First-principles data

Task: estimate the DFT (PBEsol) result for the point defect Ag_Ru in RuPt in No. 123 (-1.6% biaxial strain in the (001) plane, 1/16 doping).
Answer: lattice constant a 2.656 Å, lattice constant c 3.959 Å, mean distance from the doped site to its 12 nearest neighbours 2.750 Å and change in volume per atom 0.569 %

When Fe2B (I4/mcm) is measured, a = 5.078, c = 4.249 Å (tetragonal).
Q: What does DFT (PBEsol) give for Fe2B in No. 140?
A: The lattice constant a is 4.983 Å and the lattice constant c is 4.156 Å.

Experimentally, YCI (C2/m) has a = 7.217, b = 3.881, c = 10.435 Å (layered monoclinic C2/m, 300 K, x-ray powder diffraction, on the paper's own axes).
Task: estimate the PBE+D3(BJ) result for YCI in No. 12.
Answer: lattice constant a 7.202 Å, lattice constant b 3.857 Å, lattice constant c 10.38 Å, density 5.257 g/cm³, mean distance to the nearest neighbour 2.246 Å and β of the conventional cell 93.81 °

Q: What does DFT (PBEsol) give for SnSi7 in R3?
A: The lattice constant a is 9.660 Å and the lattice constant c is 5.699 Å.